Calculated properties

Fe4TeSeO12 [Cmmm, #65]; GGA-PBEsol; calculated VBM–CBM gap: 0.00 eV
GaAlP2 [P3m1, #156], (11-20) slab, 7.7 Å slab; PBE+D3(BJ); VBM depth below vacuum: 5.63 eV
SiO2 [I-4, #82], substitutional B impurity at the Si site, 1 in every 12 substituted; GGA-PBE; lattice parameter along the a axis: 8.734 Å; c-axis lattice parameter: 5.021 Å; avg. dopant–NN distance (4 neighbors): 1.463 Å; per-atom volume change ΔV/V_0: -3.735 %
Cd2HgSTe2 [P3m1, #156], substitutional Bi impurity at the Te site (next to 1 Cd and 3 Hg), 1 in every 8 substituted; DFT-LDA (remark: doubtful: the moment doesn't fit the electron count, so bands are partly filled on this k-mesh); calculated ε(lowest unoccupied) − ε(highest occupied): 0.000 eV
In2Al3As5 [Imm2], (100) surface, 4.1 Å film; MS2; E_vac − E_CBM: 3.65 eV
Ga3P3H2 [R3m, #160]; PBE+D3(BJ); m_e*: 0.21 m_0
chalcopyrite MgSiN2, (110) slab, 4.9 Å slab; HSE06@PBE; calculated E_g (direct): 3.426 eV; vs measured: MgSiN2 (Pna21): smallest direct gap 6.35 eV (film, optical transmittance)
MgZn2O3 [P21], Br substituting for O (next to 4 Zn), 1 in 12; revPBE+D3(BJ); calculated largest spacing between adjacent energy levels near the Fermi level: 1.263 eV; calculated ε(lowest unoccupied) − ε(highest occupied): 0.000 eV; vs measured: MgZn2O3 (alloy, P63mc): band gap 3.99 eV (film, optical transmission)
CoNi3Si8 [Pm-3m, #221], substitutional Mn impurity at the Ni site, 1 in every 6 substituted; GGA-PBE (remark: doubtful: it includes the strain energy of another functional's geometry); ΔE_sub: 0.45 eV
MgZnO2 [Cm, #8], neutral Zn vacancy (site 2 of 3), 36-site supercell; GGA-PBE; mean radial displacement of the defect's first coordination shell (positive outward): 0.253 Å; max. displacement of host atoms: 0.377 Å
Co, (111)-oriented film, ~10 Å thick, outermost Co replaced by Fe; GGA-PBEsol; magnetic moment per atom: 1.90 Bohr magnetons per atom
Ga2AlP2As [P3m1, #156]; GGA-PBEsol; volume per atom: 21.0 Å^3/atom
Na4MgAu [I422, #97], neutral Au vacancy, 24-site supercell, all Δμ = 0 relative to the elemental phases; GGA-PBEsol; formation energy E_f: 1.28 eV
SrSnO2 [P2_1/m, #11], (010) slab, 4.4 Å slab; PET-OMAD-S (machine-learned potential); E_surf: 0.27 J m-2
LiAgCl2 [C2/m, #12], substitutional Cd impurity at the Li site, 1 in every 8 substituted; GGA-PBE; lattice parameter along the a axis: 12.87 Å; b: 3.876 Å; c-axis lattice parameter: 6.793 Å; avg. dopant–NN distance (6 neighbors): 2.918 Å; per-atom volume change ΔV/V_0: 4.549 %
TiGeO4 [Cmmm, #65], substitutional In impurity at the Ge site, 12.5% In doping; GGA-PBEsol; lattice parameter along the a axis: 6.449 Å; b: 6.447 Å; c-axis lattice parameter: 2.928 Å; avg. dopant–NN distance (6 neighbors): 2.102 Å; per-atom volume change ΔV/V_0: 2.182 %
geversite (PtSb2), (111) slab, 3.7 Å slab; GGA-PBEsol; work function: 4.34 eV
Ni6Ge2P [P-62m, #189]; GGA-PBEsol; volume per atom: 11.3 Å^3/atom
α-quartz GeO2, (0001) slab, 7.6 Å slab; PBE0@PBE; calculated VBM–CBM gap: 5.19 eV; vs measured: bulk GeO2 (hexagonal, quartz type, P3121): band gap 6.6 eV
MoFe3 [P63/mmc]; GGA-PBEsol; lattice parameter along the a axis: 5.051 Å; c-axis lattice parameter: 4.048 Å; volumetric mass density: 9.784 g/cm³; mean nearest-neighbour distance: 2.457 Å; minimum interatomic distance: 2.434 Å
CuSn4 [Ccce, #68], (110) slab, 5.7 Å slab; GGA-PBEsol; calculated VBM–CBM gap: 0.00 eV
BaPt5 [P6/mmm], Zn substituting for Pt (6-fold site), 6.67% Zn; vdW-DF (remark: doubtful: the average over energy may be far from the value at the Fermi level itself, and can even change the other way); electronic density of states near the Fermi level (within about 0.4 eV): 0.684 states/eV per atom
PtCuAl3 [P3m1, #156], (11-20) slab, 6.4 Å slab; DFT-LDA; electronic density of states near the Fermi level (within about 0.2 eV): 0.336 states/eV per atom
ZrS2, substitutional Se impurity at the S site in a sheet, 1 in every 24 substituted; GGA-PBEsol; VBM depth below vacuum: 6.31 eV